Simulation summary

PBEsol predicts that tetragonal MoAs (molybdenum monoarsenide) (I41md, tetragonal) has a cell parameter a of 3.326 Å, a c of 11.50 Å, a mass density of 8.918 g/cm^3, an average nearest-neighbor distance of 2.535 Å and a shortest interatomic distance of 2.535 Å.
r2SCAN predicts that Sb_{Se} (site 3 of 4) in monoclinic HfSe4Ti (Pc, monoclinic) (sublattice concentration 1/16) has a cell parameter a of 6.398 Å, a cell parameter along the b axis of 6.458 Å, a c of 6.641 Å, an average of the 3 shortest interatomic distances from the doping site of 2.787 Å and a relative change in volume per atom of 1.292 %.
r2SCAN predicts that Ga_{Zn} (site 1 of 3) in rhombohedral CdHgS5Zn3 (R3m, rhombohedral) (11.1% Ga doping) has a cell parameter a of 3.952 Å, a c of 49.39 Å, an average of the 4 shortest interatomic distances from the doping site of 2.362 Å and a relative change in volume per atom of 1.728 %.
r2SCAN+rVV10 predicts that C_{N} (site 2 of 7) in monoclinic Al4AsB4N7 (Pm, monoclinic) (7.14% C doping) has a cell parameter a of 7.128 Å, a cell parameter along the b axis of 2.835 Å, a c of 9.893 Å, an average nearest-neighbor distance at the doped site of 1.475 Å and a relative change in volume per atom of 1.556 %.
r2SCAN predicts that rhombohedral O3SeSn2 (R-3m, rhombohedral) has a cell parameter a of 6.856 Å and a c of 15.13 Å.
PBEsol gives Ti_{V} in cubic C4VZr3 (Pm-3m, cubic) (sublattice concentration 1/4) a cell parameter a of 4.566 Å, an average of the 6 shortest interatomic distances from the doping site of 2.317 Å and a relative change in volume per atom of 0.568 %.
PBEsol gives orthorhombic Cs2P2Si (Ibam, orthorhombic) a cell parameter a of 7.400 Å, a cell parameter along the b axis of 14.09 Å, a c of 6.159 Å, a mass density of 3.679 g/cm^3, an average nearest-neighbor distance of 2.752 Å and an average bond length from P to its 2 closest atoms of 2.285 Å. In experiments on Cs2P2Si (Ibam), a = 7.462, b = 14.127, c = 6.196 Å (diffraction, on the paper's own axes).
PBEsol gives Ga_{Fe} (site 2 of 2) in monoclinic B4CoFe2Ni (Pm, monoclinic) (12.5% Ga doping) a cell parameter a of 3.926 Å, a cell parameter along the b axis of 3.004 Å, a c of 5.274 Å, an average of the 7 shortest interatomic distances from the doping site of 2.243 Å and a relative change in volume per atom of 1.530 %.
PBEsol predicts that Ni_{Zn} (site 1 of 3) in cubic Co2Zn11 (I-43m, cubic) (sublattice concentration 1/22) has a cell parameter a of 8.753 Å, an average of the 13 shortest interatomic distances from the doping site of 2.634 Å and a relative change in volume per atom of -1.171 %.
r2SCAN predicts that Te_{Se} (3-fold site) in lacunar spinel GaNb4Se8 (3.12% Te doping) has a cell parameter a of 10.51 Å, an average of the 3 shortest interatomic distances from the doping site of 2.729 Å and a relative change in volume per atom of 0.624 %.
PBEsol gives ScNbAl2Sb2 (Pm) a cell parameter a of 3.945 Å, a cell parameter along the b axis of 3.971 Å, a c of 7.647 Å, a mass density of 6.245 g/cm^3, an average nearest-neighbor distance of 2.816 Å and an average bond length from Al to its 6 closest atoms of 2.819 Å.
PBEsol gives Lu_{Ba} in tetragonal BaBi6Sr (P4/mmm, tetragonal) (sublattice concentration 1/4) a cell parameter a of 4.975 Å, a c of 10.14 Å, an average of the 12 shortest interatomic distances from the doping site of 3.430 Å and a relative change in volume per atom of -1.349 %.
PBEsol gives Pb_{In} (site 2 of 2) in tetragonal GaIn3N4 (P-42m, tetragonal) (+0.75% equibiaxial strain parallel to (001), Pb doping level 8.33%) a cell parameter a of 4.900 Å, a c of 4.849 Å, an average of the 4 shortest interatomic distances from the doping site of 2.215 Å and a relative change in volume per atom of 1.087 %.
PBEsol gives cubic CdIn4O8Zn (F-43m, cubic) a cell parameter a of 9.078 Å.
PBEsol gives InAl3PAs3 (Pm) a cell parameter a of 6.633 Å, a cell parameter along the b axis of 4.038 Å and a c of 6.999 Å.
r2SCAN predicts that rhombohedral AlLaO6Y2 (R3, rhombohedral) has a cell parameter a of 5.637 Å and a c of 14.76 Å.
PBEsol predicts that Te_{I} in rhombohedral Cl3Cu4I (R3m, rhombohedral) (-1% biaxial strain in the (111) plane (indexed on the ordered cell), 1 in 4) has a cell parameter a of 7.671 Å, a c of 9.534 Å, an average of the 4 shortest interatomic distances from the doping site of 2.443 Å and a relative change in volume per atom of 0.085 %.
PBEsol gives InBAs2 (P3m1) a cell parameter a of 3.768 Å and a c of 6.583 Å.
PBE+D3(BJ) predicts that Si substituting for Al (site 2 of 4) in Al4Se3S (P3m1) (1 in 16) has a cell parameter a of 3.668 Å, a c of 16.07 Å, an average of the 4 shortest interatomic distances from the doping site of 2.406 Å and a relative change in volume per atom of -1.878 %.
PBE predicts that Ge substituting for In in In2GaAl3N6 (P31m) (1 in 6) has a cell parameter a of 5.663 Å, a c of 5.342 Å, an average of the 4 shortest interatomic distances from the doping site of 1.914 Å and a relative change in volume per atom of -1.157 %.
PBEsol gives CsCl-type MnPd (remark: not the ground state) a cell parameter a of 3.072 Å, a mass density of 9.243 g/cm^3, an average nearest-neighbor distance of 2.660 Å and a shortest interatomic distance of 2.660 Å. Experimentally, MnPd (Pm-3m) has a = 3.16 Å (β, CsCl type, approximate).
PBE predicts that orthorhombic BrHgPSr (Pmm2, orthorhombic) has a cell parameter a of 4.538 Å, a cell parameter along the b axis of 6.099 Å and a c of 4.615 Å.
PBEsol predicts that trigonal CGeSi (P3m1, trigonal) has a cell parameter a of 3.304 Å, a c of 8.743 Å, a mass density of 4.529 g/cm^3, an average nearest-neighbor distance of 2.004 Å and a shortest interatomic distance of 1.879 Å.
LDA predicts that La_{Sr} in tetragonal O6RuSr2Ti (P4/mmm, tetragonal) (sublattice concentration 1/8) has a cell parameter a of 5.484 Å, a c of 3.814 Å, an average of the 12 shortest interatomic distances from the doping site of 2.683 Å and a relative change in volume per atom of 0.267 %.
PBEsol gives monoclinic Ga4Ni3 (C2/m, monoclinic) a cell parameter a of 11.44 Å, a cell parameter along the b axis of 3.778 Å, a c of 4.752 Å, a mass density of 7.676 g/cm^3, an average nearest-neighbor distance of 2.398 Å and a β angle of the conventional unit cell of 106.5 degrees.
PBE+D3(BJ) gives Mo2SSe3 (P3m1) (under -0.75% of biaxial strain in the (0001) plane) a cell parameter a of 3.221 Å and a c of 12.60 Å.
PBEsol predicts that N_{O} (site 4 of 4) in monoclinic C3GeO8 (C2, monoclinic) (6.25% N doping) has a cell parameter a of 5.897 Å, a cell parameter along the b axis of 5.872 Å, a c of 6.151 Å, an average nearest-neighbor distance at the doped site of 1.458 Å and a relative change in volume per atom of 0.037 %.
PBE predicts that Li substituting for Hg in HgZnC2O6 (R-3) (1 in 4) has a cell parameter a of 4.865 Å, a c of 16.13 Å, an average of the 6 shortest interatomic distances from the doping site of 2.332 Å and a relative change in volume per atom of -2.228 %.
PBE gives ZnGeN2 (R-3m) a cell parameter a of 2.991 Å, a c of 15.28 Å, a mass density of 6.987 g/cm^3, an average nearest-neighbor distance of 2.102 Å and a shortest interatomic distance of 2.054 Å.
PBE predicts that Nb substituting for Hf (15-fold site) in Hf5Ga3 (P63/mcm) (5% Nb) has a cell parameter a of 8.014 Å, a c of 5.686 Å, an average of the 15 shortest interatomic distances from the doping site of 3.225 Å and a relative change in volume per atom of -0.741 %.
r2SCAN gives P_{Si} (site 6 of 8) in monoclinic Si2Sn (Cm, monoclinic) (6.25% P doping) a cell parameter a of 13.59 Å, a cell parameter along the b axis of 4.125 Å, a c of 11.54 Å, an average of the 4 shortest interatomic distances from the doping site of 2.456 Å and a relative change in volume per atom of -0.335 %.
PBE+D3(BJ) gives trigonal GaInSe2 (P3m1, trigonal) a cell parameter a of 3.896 Å and a c of 16.29 Å.